Benchmark for Er5Co4Si14 (P21/c)

Volume
- calculated, r2SCAN: 15.79 Å³/atom
- measured: 15.94 Å³/atom (diffraction)